I10SnTl6 (space group P-31m, no. 162)
functional: DFT-HSE06
calculated Eg: 0.98 eV

Li4S3Sn (space group R-3m, no. 166)
functional: DFT-r2SCAN
calculated Eg: 2.00 eV

Br2Cl2Te (space group I-42m, no. 121)
functional: DFT-HSE06
calculated Eg: 3.61 eV

F6Hg3Sb (space group P-31m, no. 162)
functional: r²SCAN+rVV10
calculated Eg: 0.00 eV

CrF6PdRb (space group P4/nmm, no. 129)
functional: r²SCAN+U
calculated Eg: 1.67 eV

Sc2FeAlSi (space group Imm2)
functional: DFT-r2SCAN
calculated Eg: 0.00 eV

CsBa2LuPa2O9 (space group P-3m1)
functional: DFT-r2SCAN
calculated Eg: 3.54 eV

AuKO2Rb2 (space group Pnnm, no. 58)
functional: DFT-r2SCAN
calculated Eg: 2.17 eV

NbO4Rh (space group C2/m, no. 12)
functional: DFT-r2SCAN
calculated Eg: 0.94 eV

lead metastannate (space group R-3, no. 148)
functional: HSE06 with spin-orbit coupling
calculated Eg: 4.15 eV
measured: PbSnO3 (Fd-3m): band gap 2.8 eV (powder, UV-vis diffuse reflectance)

Cs3F11Pb2 (space group I4/mmm, no. 139)
functional: DFT-HSE06
calculated Eg: 5.27 eV

Bi2F2O9Rb2Se3 (space group Cm, no. 8)
functional: DFT-HSE06
calculated Eg: 4.62 eV

Te3Tl4Zn (space group Iba2, no. 45)
functional: DFT-HSE06
calculated Eg: 0.79 eV

NiScSi (space group Imm2, no. 44)
functional: DFT-r2SCAN
calculated Eg: 0.00 eV

KAs3O4Cl2 (space group P1)
functional: r²SCANh
calculated Eg: 4.69 eV

copper zinc germanium selenide (space group P-42c, no. 112)
functional: DFT-HSE06
calculated Eg: 1.04 eV
measured: Cu2ZnGeSe4 (tetragonal): band gap 1.63 eV

B2O2NH (space group P21)
functional: DFT-HSE06
calculated Eg: 9.62 eV

Cs2TlSrBr5 (space group I4/mcm)
functional: DFT-r2SCAN
calculated Eg: 3.67 eV

Ba2Na2OTe2 (space group I4/mmm, no. 139)
functional: DD-RSH-CAM with spin-orbit coupling
calculated Eg: 2.87 eV

NNaSn (space group P63mc, no. 186)
functional: DFT-r2SCAN
calculated Eg: 1.36 eV

lithium bismuthate (space group R3c, no. 161)
functional: DFT-HSE06
calculated Eg: 1.84 eV
measured: LiBiO3 (Pccn): band gap 1.63 eV

potassium yttrium tetrafluoride (space group I41/amd, no. 141)
functional: DFT-HSE06
calculated Eg: 9.35 eV

TlFeCl3F (space group Pm)
functional: DFT-HSE06
calculated Eg: 3.20 eV

B4CrYb (space group Cmmm, no. 65)
functional: DFT-r2SCAN
calculated Eg: 0.00 eV